compound; space group; case; theory; remark; result; measured
pseudolyonsite (Cu3V2O8); -; Cl replacing O (Cl_O) (site 2 of 4), on 1 of 16 sublattice sites; DFT-HSE06; "not the ground state; doubtful"; "calculated largest spacing between adjacent energy levels near the Fermi level 1.748 eV; calculated occupied-unoccupied gap 0.384 eV; net μ_spin per cell 5 μ_B; largest atomic spin magnetic moment 0.735 μ_B"; Cu3V2O8 (phase not stated): band gap 2.0 eV (n-type, approximate)
B7P2As3Sb2; R3m, No. 160; Ge replacing P (GeP) (site 1 of 2), on 1 of 6 sublattice sites; DFT-HSE06; -; "calculated largest spacing between adjacent energy levels near the Fermi level 1.063 eV; calculated occupied-unoccupied gap 0.000 eV"; -
Tl2GeSe3; P-1, No. 2; vanadium replacing Ge, on 1 of 6 sublattice sites; DD-r2SCANH; -; "calculated largest spacing between adjacent energy levels near the Fermi level 2.080 eV; calculated occupied-unoccupied gap 2.080 eV; net μ_spin per cell 1 μ_B; largest atomic spin magnetic moment 1.136 μ_B"; undoped Tl2GeSe3 (triclinic, P-1): band gap 1.7 eV
monoclinic WO3; P21/c, No. 14; -; DFT-HSE06; -; "calculated largest spacing between adjacent energy levels near the Fermi level 2.995 eV; calculated occupied-unoccupied gap 2.995 eV"; band gap 2.7 eV (indirect)
SrCaGa4O8; Imm2, No. 44; neutral vacancy on the O sublattice (VO) (site 2 of 3), simulation box of 28 atoms; DFT-HSE06; -; "calculated largest spacing between adjacent energy levels near the Fermi level 3.861 eV; calculated occupied-unoccupied gap 3.861 eV"; -
Ga3Al10Zn2P6As9; P1, No. 1; two solute atoms near each other; DFT-HSE06; -; "calculated largest spacing between adjacent energy levels near the Fermi level 1.871 eV; calculated occupied-unoccupied gap 0.000 eV"; -
Mg2PN3; Cmc21; Y substituting for Mg, 1 in 16; DFT-HSE06; -; "calculated largest spacing between adjacent energy levels near the Fermi level 3.798 eV; calculated occupied-unoccupied gap 0.753 eV; net μ_spin per cell 1 μ_B"; undoped Mg2PN3 (Cmc21): optical gap 5.0 eV (at an unstated temperature, by diffuse reflectance spectroscopy)
InGaZnO4; R3m; Ag substituting for In, 1 in 4; r2SCAN+rVV10; -; "calculated largest spacing between adjacent energy levels near the Fermi level 0.604 eV; calculated occupied-unoccupied gap 0.604 eV"; undoped InGaZnO4 (phase not stated): band gap 3.4 eV
BaCa2MgSi2O8; P-3, No. 147; S replacing O (SO) (4-fold site), 12.5% S doping; GW (G0W0 from r2SCAN); -; "calculated largest spacing between adjacent energy levels near the Fermi level 6.596 eV; calculated occupied-unoccupied gap 6.596 eV"; -
Rb3Na2AuSb2; R-3m; Bi substituting for Sb, 1 in 8; DFT-r2SCAN; -; "calculated largest spacing between adjacent energy levels near the Fermi level 1.097 eV; calculated occupied-unoccupied gap 1.097 eV"; -
zircon-type ScVO4; I41/amd; Hf substituting for V, 1 in 8; r2SCAN+rVV10; -; "calculated largest spacing between adjacent energy levels near the Fermi level 3.004 eV; calculated occupied-unoccupied gap 0.000 eV"; undoped ScVO4 (I41/amd): optical gap 3.49 eV (77 K, lowest band of the luminescence excitation spectrum)
β-BiNbO4; -; Ru replacing Nb (RuNb) (site 1 of 2), on 1 of 4 sublattice sites; rev-vdW-DF2; doubtful; calculated largest spacing between adjacent energy levels near the Fermi level 0.872 eV; BiNbO4 (P-1): optical gap 3.36 eV (at an unstated temperature, by diffuse reflectance, on a polycrystal)
Cs6Na2Pb7Sb; P1; close pair; DFT-PBEsol; -; "calculated largest spacing between adjacent energy levels near the Fermi level 0.200 eV; calculated occupied-unoccupied gap 0.200 eV"; -
chalcopyrite AgInTe2; -; Au replacing Ag (AuAg), on 1 of 8 sublattice sites; DFT-HSE06; -; "calculated largest spacing between adjacent energy levels near the Fermi level 0.810 eV; calculated occupied-unoccupied gap 0.810 eV"; undoped AgInTe2 (chalcopyrite, I-42d): band gap 0.97 eV (300 K)
GeSiO4; I-4, No. 82; In replacing Si (InSi), 20% In doping; TM; -; "calculated largest spacing between adjacent energy levels near the Fermi level 4.026 eV; calculated occupied-unoccupied gap 0.144 eV"; -
InAl3P4; Pm, No. 6; -; DFT-PBEsol; -; "calculated largest spacing between adjacent energy levels near the Fermi level 1.454 eV; calculated occupied-unoccupied gap 1.454 eV"; -